Simulation summary

SrCaRu2O6 [#44] | LDA | N(E) within ~0.2 eV of E_F: 0.858 states/eV per atom | electron spin polarization in an energy window around E_F: 2.56 % | maximum local spin moment: 0.335 μ_B
h-ScN [#194] | SCAN | cell volume per atom: 13.4 Å^3/atom; vs experiment: ScN (Fm-3m): volume = 11.39 Å³/atom (diffraction)
Ba2HfTiO6 [#25], at a pressure of 3 GPa | PBE | cell volume per atom: 13.8 Å^3/atom
In5PAs4 [#8] | MACE-MPA-0 (machine-learned potential) | frequency of the lowest Γ-point optical mode (negative values denote imaginary frequencies): 51.26 cm⁻¹
Cd5SSe2Te2 [#44] | revPBE | formation energy per atom: -0.40 eV per atom
Sb2V2P3Cl3 [Pmm2] | AM05 | magnetic moment per atom: 0.39 μB/atom
TiNiCu [#107], under uniaxial strain of +2% in the [110] direction | LDA | N(E) within ~0.2 eV of E_F: 0.479 states/eV per atom | average electron speed at the Fermi level: 3.529 10⁵ m/s | strain energy: 4.366 meV/atom | uniaxial stress (+ tensile, − compressive): 5.877 GPa
Cs2RbBr3 [I4/mmm] | PBE | elastic stiffness constant C33: 24.20 GPa | elastic stiffness constant C44: 3.48 GPa
rhombohedral LaAlO3, at a pressure of 9 GPa | BLYP | relative enthalpy ΔH vs. the Pm-3m polymorph: -4.33 meV/atom
HfTi3O8 [#71] | PBE | unit-cell parameter a: 6.075 angstrom | lattice constant b: 6.622 angstrom | lattice parameter c: 6.672 angstrom | crystallographic density D_x: 5.569 g cm⁻³ | average nearest-neighbor distance ⟨d_NN⟩: 1.975 angstrom
LaYAl2O6 [#155], +1.8% [1-100]/[0001] shear strain | PBE | strain energy: -0.261 meV/atom | shear stress: 1.380 GPa
HgCd3S3Se [#156] | Stillinger-Weber (force field) | arithmetic mean of the Voigt and Reuss shear moduli: 34.14 GPa | Young's modulus E in the Hill approximation: 86.28 GPa | elastic stiffness constant C11: 108.6 GPa | elastic stiffness constant C12: 38.78 GPa | elastic stiffness constant C13: 34.84 GPa | elastic stiffness constant C33: 113.2 GPa
In2AsSb [#115] | PBEsol (remark: doubtful) | crystallographic density D_x: 5.693 g cm⁻³
MgO | LDA | electron band mass: 0.34 mₑ
MoCoNiSi6 [P3m1] | PBEsol | N(E) within ~0.2 eV of E_F: 0.314 states/eV per atom
AgBO2 [I-42d] | PBE | crystallographic density D_x: 6.597 g cm⁻³ | average nearest-neighbor distance ⟨d_NN⟩: 1.741 angstrom | unit-cell parameter a: 4.708 angstrom | lattice parameter c: 6.843 angstrom | mean distance between the silver site and the 4 closest atoms: 2.419 angstrom